DFT results

LuAl2Si2 (space group P-3m1) | r²SCAN | volume 19.2 Å³ per atom
RbCu3Te3 (space group P6_3/m, hexagonal) | r²SCAN | volume 26.1 Å³ per atom
Ac2TiGe2O9 (space group I222, orthorhombic) | r²SCAN | volume 13.5 Å³ per atom
BeSnB2O5 (space group P21/c) | r²SCAN | volume 11.0 Å³ per atom
TlSmO2 (space group R-3m, rhombohedral) | r²SCAN+rVV10 | volume 17.7 Å³ per atom
HgSO4 (space group Pmn2_1, orthorhombic) | r²SCAN+rVV10 | volume 12.6 Å³ per atom; vs experiment: volume = 12.59 Å³/atom (diffraction)
PdSn (space group Pm-3m, cubic) | GGA-PBE | volume 19.1 Å³ per atom; vs experiment: PdSn (Pnma): volume = 18.74 Å³/atom (diffraction)
Li2MgPdO3 (space group Pmmn, orthorhombic) | r²SCAN | volume 10.2 Å³ per atom
LiCu2AlP2 (space group P-3m1) | r²SCAN | volume 14.8 Å³ per atom
AuSb8Te (space group R-3m, rhombohedral) | r²SCAN | volume 28.4 Å³ per atom
Si2Se3Cl2 (space group Imm2, orthorhombic) | r²SCAN+D4 | volume 26.9 Å³ per atom
BaCuSi (space group P2_13, cubic) | r²SCAN | volume 24.1 Å³ per atom
BSBr (space group Cc) | r²SCAN+D4 | volume 24.2 Å³ per atom; vs experiment: BSBr (P21/c): volume = 26.09 Å³/atom (diffraction)
Ti2MoGe2 (space group P4/mbm, tetragonal) | r²SCAN | volume 15.6 Å³ per atom
Fe2PtGe (space group F-43m, cubic) | r²SCAN | volume 13.4 Å³ per atom
ScSiO2(PO4) (space group P1, triclinic) | PBE0 | volume 15.2 Å³ per atom
BeB2Se4 (space group I-4, tetragonal) | r²SCAN | volume 17.1 Å³ per atom
NaMoO3(OH)·H2O (space group P21) | r²SCAN+rVV10 | volume 10.2 Å³ per atom
MgAl2Ge2O8 (space group Cmce, orthorhombic) | r²SCAN | volume 9.9 Å³ per atom
NdRuSi3 (space group I4mm, tetragonal) | r²SCAN | volume 17.6 Å³ per atom
Re3B2C (space group P3m1, trigonal) | r²SCAN | volume 10.3 Å³ per atom
BaLaCu2Sb2 (space group P-6m2, hexagonal) | r²SCAN | volume 27.0 Å³ per atom
Cu4TiS4 (space group P-43m, cubic) | r²SCAN | volume 17.2 Å³ per atom
SiNCl (space group Pmmn, orthorhombic) | r²SCAN+D4 | volume 16.0 Å³ per atom